Calculated properties

formula & space group & case & functional & remark & result & experiment \\
\hline
orthorhombic BaPdPt$_{2}$O$_{6}$ & Cmmm, orthorhombic & - & PBEsol & without LO-TO splitting & highest zone-center phonon frequency 663 cm-1 & - \\
Cs2NaYBr6 & Fm-3m & on the lattice of Cs2NaYCl6 & HSE06@PBE & - & calculated band gap 5.50 eV & - \\
rhombohedral YNiGe$_{2}$ & R$\bar{3}$m, rhombohedral & - & HSE12 & - & calculated band gap 0.00 eV & - \\
tetragonal BaRhAl$_{6}$ & P4/mmm, tetragonal & - & SOGGA & - & calculated band gap 0.00 eV & - \\
hexagonal NaZnP & P$\bar{6}$m2, hexagonal & - & HSE06 & - & calculated band gap 1.18 eV & - \\
Y2AlInO6 & Cm & - & PBEsol & - & shear modulus (Hill average) 74.48 GPa; Young's modulus (Hill average) 194.1 GPa; highest zone-centre vibration of the computed cell 710.9 cm⁻¹; energy of mixing from YInO3 and YAlO3 in the P63cm structure -3.835 meV/atom; Poisson's ratio (Hill average) 0.303; longitudinal speed of sound in a polycrystal 6.955 km/s & - \\
Au2AgSn3In2 & P-4m2 & - & r2SCAN & - & lowest optical phonon at the zone centre (negative if imaginary) -27.92 cm⁻¹ & - \\
tetragonal Ga$_{4}$N$_{2}$PAs & I$\bar{4}$, tetragonal & - & PBE0 & - & calculated band gap 2.56 eV & - \\
hexagonal Na2AgCuTe2 & P-6m2 & - & PBEsol & - & lowest optical phonon at the zone centre (negative if imaginary) -35.82 cm⁻¹ & - \\
c-boron phosphide & - & under uniaxial strain of +2% in the [110] direction & PET-MAD-S 1.6 (machine-learned potential) & - & volume 11.9 Å³/atom & unstrained BP (F-43m): volume 11.77 Å³/atom (diffraction) \\
Sr2NiCuAs2 & P-6m2 & - & SevenNet-l3i5 (machine-learned potential) & - & formation energy -0.80 eV/atom & - \\
hexagonal CaPtAs & P$\bar{6}$m2, hexagonal & in the LaPtAs lattice & r2SCAN & - & resistivity times mean free path, ρλ (in the basal plane) 12.73 10⁻¹⁶ Ω m²; resistivity times mean free path, ρλ (along c) 20.98 10⁻¹⁶ Ω m² & - \\
monoclinic copper germanium sulfide & Cc, monoclinic & biaxially strained by +1% in the (010) plane & HSE06 & - & volume 18.9 Å³/atom & - \\
tetragonal nickel monoboride & I4$_{1}$/amd, tetragonal & - & SCAN & - & volume 7.9 Å³/atom & NiB (Cmcm): volume 8.02 Å³/atom (diffraction) \\
trigonal magnesium orthotitanate & P$\bar{3}$m1, trigonal & [1$\bar{1}$00]–[0001] shear strain: +4.5% & r2SCAN & - & mean distance to the nearest neighbour 1.883 Å; shortest distance from Mg to its first shell of neighbours 1.981 Å; longest distance from Mg to its first shell of neighbours 2.273 Å & - \\
orthorhombic Mg$_{2}$CdZnTe$_{4}$ & Pmm2, orthorhombic & - & PBEsol & - & mean electronic relative permittivity 7.090; long-wavelength refractive index (mean over directions) 2.663 & - \\
monoclinic AlPS$_{2}$Se$_{2}$ & C2, monoclinic & - & r²SCAN+D3(BJ) & - & formation energy -0.61 eV/atom & - \\
orthorhombic Ti$_{2}$WAl$_{5}$ & Pmmm, orthorhombic & - & r2SCAN & - & density of states within about 0.2 eV of the Fermi level 0.556 states/eV per atom & - \\
tetragonal CdHfN$_{2}$ & I$\bar{4}$2d, tetragonal & - & HSE06 & - & mean electron effective mass 0.46 m_e & - \\
GaAlN2 & R-3m & at 6 GPa & PET-OMAD-S (machine-learned potential) & without LO-TO splitting & highest zone-center phonon frequency 778 cm-1 & - \\
trigonal SnCd$_{5}$Se$_{5}$Te & P3m1, trigonal & in the SnGe$_{5}$Se$_{5}$Te lattice & r2SCAN & - & density of states within about 0.4 eV of the Fermi level 0.126 states/eV per atom & - \\
rhombohedral RbCa$_{2}$O$_{6}$At & R$\bar{3}$, rhombohedral & - & r2SCAN & - & formation energy -1.78 eV/atom & - \\
Hg2Pb2SSeTe2 & Cmm2 & - & PBEsol & without LO-TO splitting & highest zone-center phonon frequency 228 cm-1 & - \\
tetragonal CdHg$_{2}$ZnTe$_{4}$ & P$\bar{4}$m2, tetragonal & biaxially strained by +1% in the (110) plane & r2SCAN & - & volume 33.8 Å³/atom & - \\
triclinic Mg$_{5}$CdS$_{2}$Se$_{2}$Te$_{2}$ & P1, triclinic & - & PBEsol & without LO-TO splitting & highest zone-center phonon frequency 333 cm-1 & - \\
orthorhombic zinc germanate & Imma, orthorhombic & - & HISS & without LO-TO splitting & highest zone-center phonon frequency 747 cm-1 & Zn2GeO4 (R-3): highest zone-centre phonon 802 cm⁻¹ (micro-Raman) \\
rhombohedral CdAlAsSe & R3m, rhombohedral & (0001)-plane biaxial strain: -3%, cell clamped out of plane & B3PW91 & - & calculated smallest direct gap 2.440 eV & - \\
monoclinic Sr$_{2}$Pb$_{4}$Sb$_{3}$As & Cm, monoclinic & - & HSE06 & doubtful & mean electron effective mass 0.17 m_e & - \\
MoPd4 & R-3m & - & r2SCAN & - & lattice constant a 2.764 Å; lattice constant c 33.96 Å; density 11.57 g/cm³; mean distance to the nearest neighbour 2.740 Å & - \\
tetragonal Zr$_{2}$AgAl & P4/mmm, tetragonal & uniaxially strained by +1.5% along [110], zero transverse strain & r2SCAN & - & mean Fermi velocity 3.543 10⁵ m/s; energy relative to the unstrained cell 2.041 meV/atom; uniaxial stress, positive in tension 2.284 GPa & - \\
monoclinic Mg$_{2}$SnGe$_{2}$O$_{8}$ & C2/m, monoclinic & - & OFR2 & - & formation energy -2.02 eV/atom & - \\
tetragonal AlLaPt & P4/nmm, tetragonal & - & r2SCAN & - & formation energy -1.10 eV/atom & - \\